First-principles data

Crystal; Symmetry; System; Method; Remark; ω_max(Γ) [cm-1]; expt.
PbO2; #141; +3% equibiaxial strain in (100), other strain components zero; PET-MAD-S 1.6 (machine-learned potential); without LO-TO splitting; 609; unstrained PbO2 (P42/mnm): highest zone-centre phonon 653 cm⁻¹ (Raman)